First-principles data

Within PBE+D3(BJ), ReSeTe (P6̄m2) is found to have a cell parameter a of 3.390 Å, a c-axis length of 13.00 Å, a ρ_calc of 10.08 g/cm3 and a mean nearest-neighbour (NN) spacing of 2.613 Å.
Cd₃Ga₂O₆ (R3m) (-1.5% [112̄0] uniaxial strain) was studied in MACE-MPA-0 (machine-learned potential), where its average volume per atom equals 13.8 Å³/atom.
Ge₂HfZrO₆ (P4/mmm) was studied in SevenNet-0 (machine-learned potential) (remark: without LO-TO splitting), where its maximum zone-center phonon frequency (no LO-TO splitting) equals 859 cm-1.
A sheet of NbSnS4 was studied in GGA-PBE, where its N(E) within ~0.2 eV of EF equals 0.465 states/eV per atom.
ZB InP was studied in r²SCAN (remark: without LO-TO splitting), where its maximum zone-center phonon frequency (no LO-TO splitting) equals 296 cm-1. In experiments on it, the highest zone-centre phonon is 306.9 cm⁻¹ (zinc blende (B3), confocal micro-Raman).
Within PET-OMat-S (machine-learned potential), purple plague (Al2Au) (Fm-3m) is found to have a lowest optical phonon frequency at Γ (imaginary shown as negative) of 202.9 cm-1.
Within WC, MnSn₂ (I4/mcm) is found to have a N(E) within ~0.2 eV of EF of 0.553 states/eV per atom, a DOS spin polarization near EF of -29.08 % and a maximum spin magnetic moment on a single atom of 2.335 μB. When MnSn2 (I4/mcm) is measured, the ordered moment is 2.33 μB (tetragonal, for Mn, 4.2 K).
A sheet of Bi2SeTe2 was studied in r²SCAN (remark: doubtful), where its EA equals 4.81 eV.